Calculated properties

BaSn2O3 [C2/c] by HISS -> calculated HISS band gap 1.89 eV, calculated E<sub>g</sub>^dir − E<sub>g</sub> (HISS) 0.51 eV
AgFeCl5 [C2/c] by r2SCAN+rVV10 -> atomic volume 26 Å^3/atom
lithium aluminum titanium oxide (LiAlTiO<sub>4</sub>) [#74] by DFT-HSE06 -> calculated band-gap energy 4.3 eV
Ba-Pd-Tl compound BaPd<sub>4</sub>Tl<sub>2</sub> [#140] by DFT-r2SCAN -> density 10.67 g/cm^3, energy relative to competing phases 8 meV per atom, cohesive energy 3.67 eV/atom, electronic density of states at the Fermi level N(E<sub>F</sub>) 0.53 per eV per atom
ZnMnSi<sub>2</sub>O<sub>6</sub> [#15] by Boltzmann equation in the hybrid HSE06 (remark: without scattering by spins) -> ratio of maximum to minimum directional lattice thermal conductivity at 300 K from the Boltzmann transport equation with HSE06 2.44, LTC in the most thermally resistive direction at 300 K from the phonon Boltzmann equation at the HSE06 level 2.68 W/(m·K), directionally averaged HSE06 κ<sub>L</sub> at 300 K 4 W/(m·K)
CsGa<sub>3</sub>(SeO<sub>3</sub>)<sub>2</sub>F<sub>6</sub> [#186] by r2SCAN+rVV10 -> atomic volume 14 Å^3/atom; vs expt.: volume 14.75 Å³/atom (273 K, diffraction)
samarium thorium nitride (SmThN<sub>2</sub>) [#166] by DFT-r2SCAN -> atomic volume 17 Å^3/atom
copper magnesium tin selenide (Cu<sub>2</sub>MgSnSe<sub>4</sub>) [#121] by DFT-r2SCAN -> calculated smallest valence-to-conduction band separation at the same k-point 0.22 eV
Cu<sub>3</sub>BSe<sub>4</sub> [#121] by DFT-HSE06 -> calculated band-gap energy 0.0 eV
wolframite-type ScNbO<sub>4</sub> [#13], (010) slab by DFT-r2SCAN -> surface energy per unit area 1.0 J m-2
cesium zinc tin phosphide (Cs<sub>2</sub>Zn<sub>3</sub>SnP<sub>4</sub>) [#8] by r2SCAN+rVV10 -> atomic volume 25 Å^3/atom
Li3NbS4 [P-43m] by DFT-r2SCAN -> magnetization M 0.0 μB/atom
lanthanum oxide (La<sub>2</sub>O) [#166] by DFT-r2SCAN -> ratio of the second-largest to the largest principal plasma energy 1, solar absorptance of a flat surface 42 %, luminous transmittance in daylight (10 nm film) 44 %, −ε′/ε″ (633 nm) 0.68, power reflection coefficient at 633 nm 60 %, reflectance difference between polarizations at 633 nm 4 points
barium zinc chloride (BaZnCl<sub>4</sub>) [#52] by G0W0@r2SCAN -> onset energy of fast electron-initiated impact ionization (G0W0) 11.44 eV, calculated G₀W₀ QP energy gap taken as input to the ionization rates 7.72 eV, G0W0 onset of fast hole-initiated impact ionisation 13.4 eV, electron lifetime τ(E<sub>c</sub> + 15 eV) from G_0W_0 1.62 fs
indium aluminum oxide (InAlO<sub>3</sub>) [#148] by DFT-r2SCAN -> density 6.00 g/cm^3, energy relative to competing phases 60 meV per atom, cohesive energy 5.42 eV/atom
In<sub>2</sub>TeSe<sub>4</sub> [#12], temperature: 300, bands: hse06, carriers: electrons, doping: 19 by r2SCAN's bands fitted to HSE06's (with spin-orbit coupling) -> E<sub>g</sub> used (HSE06+SOC) 1.33 eV